DFT results

- Mo2As3P (Cm): DFT-r2SCAN volume 16 Å³ per atom
- ZnAl2Se4 (I-4): evGW0 from r2SCAN minimum vertical QP gap in eigenvalue-only self-consistent GW with fixed W (evGW0) 4.05 eV; vs lab value: band gap 3.52 eV (13 K, optical energy gap)
- monoclinic Sc₇V₈TcO₃₂ (C2): DFT-r2SCAN K_0 164 GPa
- monoclinic dipotassium trimolybdate (K₂Mo₃O₁₀) (C2/c): DFT-HSE06 calculated minimum direct band gap 4.85 eV
- Y7Al24VO48 (P1): DFT-r2SCAN (remark: the magnetic order is undecided) site magnetic moment (max.) 1.57 μ_B, magnetization 0.03 T, energy of the lowest non-ferromagnetic order relative to the ferromagnetic state 0.0 meV per magnetic atom
- (210) orthorhombic Ho₃AlC₃ surface (Pmma): r2SCAN+rVV10 γ_surf 1.3 J/m^2
- AsSe2 (C2): r2SCAN+rVV10, with faces that a learned potential relaxed and DFT didn't energy of formation of a 5 nm nanocrystal based on surface slabs optimised with an ML potential instead of DFT -0.014 eV per atom
- Dy6Mn23 (Fm-3m), (100) surface: DFT-r2SCAN r²SCAN ΔE_ads(O) -3.42 eV, r²SCAN ΔE_ads(C) 0.70 eV, r²SCAN adsorption energy difference ΔE_C* − ΔE_O* 4.12 eV
- VReO4 (C2/m), (20-1) surface: DFT-r2SCAN γ_surf 1.1 J/m^2
- cubic La₆In₂O (Fm3̄m): r2SCAN+rVV10 (remark: the magnetic order is undecided) magnetic moment per atom 0.0 μ_B/atom
- (001) orthorhombic Nb₂H surface (C222): r2SCAN+rVV10 work function φ 4.3 eV
- rhombohedral Zr₃Ru₄In (R3̄m): DFT-r2SCAN shear modulus G 89 GPa, Young's modulus E 231 GPa